First-principles data

Nb₅Si₃ [I4/mcm] was studied in MS2, where its a equals 6.565 Å and its length of lattice vector c equals 11.857 Å. Experimentally, it has a = 10.026, c = 5.072 Å (β, W5Si3 type).
chalcopyrite InAgSe₂ (after r2SCAN+rVV10 structural relaxation) was studied in r²SCAN+rVV10 with independent particles and r²SCAN+rVV10's gap (remark: at long wavelengths), where its index of refraction (n) equals 2.98 and its refractive index anisotropy (Δn) equals 0.0313. As measured, InAgSe2 (I-42d) has a refractive index of 2.62 (chalcopyrite, at 10600 nm) and a size of the birefringence of 0.003 (ne > no).
Within HSE06, parascandolaite (MgKF₃) (at the r²SCAN equilibrium geometry) (remark: on the structure from r²SCAN, of the electrons alone, at long wavelengths) is found to have an index of refraction (n) of 1.41 and a refractive index anisotropy (Δn) of 0.000. Measurements on MgKF3 (Pm-3m) find a refractive index of 1.404 (powder, at 589 nm, grain immersion).
InHf₂C MAX phase was studied in r2SCAN, where its binding energy per atom relative to free atoms equals 6.50 eV per atom.
Sn₂K₂S₅ [C2/c] was studied in HSE06+D3, where its enthalpy of formation equals -0.9 eV per atom.
Within vdW-DF2, bcc Ta is found to have a longitudinal sound speed of 4.05 km s⁻¹, a transverse sound speed c_T of 1.88 km s⁻¹ and a Θ_D of 235 K. Experiment gives it a longitudinal speed of sound of 4.1 km/s (polycrystal, 293 K), a transverse speed of sound of 2.09 km/s and a Debye temperature of 240 K (calorimetric, limit at 0 K).
B1 CdO was studied in vdW-DF3-opt2, where its a equals 4.717 Å. As measured, CdO (Fm-3m) has a = 4.69 Å.
Within revTPSS, K₂MgC₂O₆ [R3̄m] is found to have a cell volume per atom of 12 Å³/atom.